First-principles data

[DFT-PBEsol] RbNaH2 [Amm2]: frequency of the highest optical mode at Γ in the computed cell = 872.5 cm^-1
[DFT-r2SCAN] CuCrO2 [Cmcm], at 4.5 GPa: frequency of the highest optical mode at Γ in the computed cell = 764.4 cm^-1, largest single-site spin moment (m_max) = 2.528 Bohr magnetons [observed: CuCrO2 (R-3m) at ambient pressure: ordered moment 2.8 μB (single crystal, for Cr, 5 K, neutron diffraction)]
[MACE-MPA-0 (machine-learned potential)] Mg4NbS3O2 [Cm]: frequency of the highest optical mode at Γ in the computed cell = 434.1 cm^-1
[PET-OMAD-S (machine-learned potential)] dicopper tin trisulfide (Cu2SnS3) [Imm2]: frequency of the highest optical mode at Γ in the computed cell = 342.2 cm^-1
[DFT-PBEsol] ZnTaNO2 [I4/mcm]: frequency of the highest optical mode at Γ in the computed cell = 962.6 cm^-1
[PET-OMat-S (machine-learned potential)] Ga3BP3Sb [Amm2]: frequency of the highest optical mode at Γ in the computed cell = 597.2 cm^-1
[DFT-r2SCAN] strontium pyrotantalate (Sr2Ta2O7) [C2/m]: frequency of the highest optical mode at Γ in the computed cell = 889.0 cm^-1
[DFT-HSE06] ZnGa2SiP4 [I-42m]: frequency of the highest optical mode at Γ in the computed cell = 482.7 cm^-1
[DFT-PBEsol] Sr8N4Se [F-43m]: frequency of the highest optical mode at Γ in the computed cell = 407.1 cm^-1, Hill-averaged Poisson ratio = 0.420
[DFT-PBEsol] cubic BaCl2 [Fm-3m]: frequency of the highest optical mode at Γ in the computed cell = 164.3 cm^-1
[rVV10] Sb2Se2S [C2/m]: frequency of the highest optical mode at Γ in the computed cell = 202.4 cm^-1
[PET-OMat-S (machine-learned potential)] Hf2ZrPt3Ni3Zn3 [Imm2]: frequency of the highest optical mode at Γ in the computed cell = 199.5 cm^-1